Simulation summary

We ran DFT-HSE06 on RhNi [I4₁/amd] and found that its calculated E_gap is 0.00 eV.

When CuAgCdI₄ [C2] is calculated with r2SCANh, the calculated E_gap is 2.56 eV.

We ran DFT-PBEsol on the (110) face of ordered Hf₀.₈Ti₀.₂N [I4/m] (t_film = 5.0 Å) and found that its calculated E_gap is 0.00 eV.

When the (100) surface of ZrTiAs2Te2 [Imm2] (7.2 Å film) is calculated with DFT-r2SCAN, the calculated E_gap is 0.00 eV.

We ran DFT-HSE06 on ordered Cd₀.₈Zn₀.₂Se₀.₄S₀.₄Te₀.₂ [C2] and found that its calculated E_gap is 1.36 eV.

When MgPbSe₂ [C2/m] is calculated with HSE12, the calculated E_gap is 1.68 eV.

We ran HSEsol on the (100) face of Ba₂Au [I4/mcm] (t_film = 7.8 Å) and found that its calculated E_gap is 0.00 eV.

We ran DFT-PBEsol on the (10-10) face of TiWP₂ [P-3m1] (t_film = 11.0 Å) and found that its calculated E_gap is 0.00 eV.

When the (001) surface of Mn2Co [I41/amd] (5.2 Å film) is calculated with DFT-HSE06 (remark: not the ground state), the calculated E_gap is 0.00 eV.

We ran DFT-r2SCAN on the (101) face of EuRu₂As₂ [I4/mmm] (t_film = 7.7 Å) and found that its calculated E_gap is 0.00 eV.

When the (11-20) face of MgSnCoF₆ [P312] (t_film = 8.0 Å) is calculated with HISS, the calculated E_gap is 5.56 eV.

We ran HSE06+D3(BJ) on a sheet of TaFeTe2 [P3m1] (3 layers) (remark: doubtful: the cells may be in different spin or electronic states, so their differences needn't come from the stated change) and found that its calculated E_gap is 0.00 eV.

We ran rSCAN on the (001) face of BeP₂ [P2₁/c] (t_film = 6.9 Å) and found that its calculated E_gap is 1.50 eV.

We ran HISS on Y₂Au [Pnma] and found that its calculated E_gap is 0.00 eV.

When the (110) face of NaTaN₂ [I-42d] (t_film = 7.5 Å) is calculated with GW (G0W0 from r2SCAN), the calculated E_gap is 2.33 eV.

We ran DFT-HSE06 on ScSeS [P-1] and found that its calculated E_gap is 2.04 eV.

We ran SOGGA11 on AuCu₂SbS₄ [Fmm2] and found that its calculated E_gap is 0.00 eV.

When GeTe₂ [P4₁2₁2] is calculated with DFT-r2SCAN, the calculated E_gap is 0.61 eV. In the lab, GeTe2 (amorphous) shows an optical gap of 0.85 eV (film, as-deposited, 100 nm thick, Tauc plot).

When the (001) surface of HgPb2Br4 [C2/m] (21.7 Å film) is calculated with HSE12s, the calculated E_gap is 2.48 eV.

When ordered SnSe₀.₂₅S₀.₇₅Te [Cm] is calculated with rVV10, the calculated E_gap is 0.00 eV.

We ran DFT-r2SCAN on the (100) face of RbO₄Br [Pnma] (t_film = 14.1 Å) and found that its calculated E_gap is 4.14 eV.

We ran DFT-HSE06 on the (100) surface of CaCuPtGe2 [I-4m2] (4.2 Å film) and found that its calculated E_gap is 0.00 eV.

When the (100) face of Sn₃Ge₂Si [I-4m2] (film thickness: 4.3 Å, termination: H) is calculated with DFT-r2SCAN, the calculated E_gap is 1.86 eV.

When the (110) face of Sc₈RuCu₂ [C2/m] (t_film = 13.4 Å) is calculated with DFT-HSE06, the calculated E_gap is 0.00 eV.

We ran DFT-HSE06 on MnFeCo₃PtNi₂ [P2/m] and found that its calculated E_gap is 0.00 eV.

We ran DFT (LDA) on GaAlNAs [P222₁] and found that its calculated E_gap is 0.00 eV.

When VMo₁₁ [Immm] is calculated with DFT-HSE06, the calculated E_gap is 0.00 eV.

When the (001) face of ScHfAg [Pnma] (t_film = 12.1 Å) is calculated with WC, the calculated E_gap is 0.00 eV.

We ran DFT-HSE06 on Ag₄Al₅ [I4/mmm] and found that its calculated E_gap is 0.00 eV.

When FeCr₂S₄ [C2/m] is calculated with HSEsol, the calculated E_gap is 0.00 eV.

We ran DFT-PBEsol on the (11-20) face of BaTiSe₃ [P3m1] (t_film = 4.5 Å) and found that its calculated E_gap is 1.63 eV. In the lab, bulk BaTiSe3 (P31c) shows a band gap of 0.2 eV (lowest absorption edge in polarised infrared transmission).

When InGa₂TeSe₂ [Cm] is calculated with PBE0@PBE, the calculated E_gap is 1.73 eV.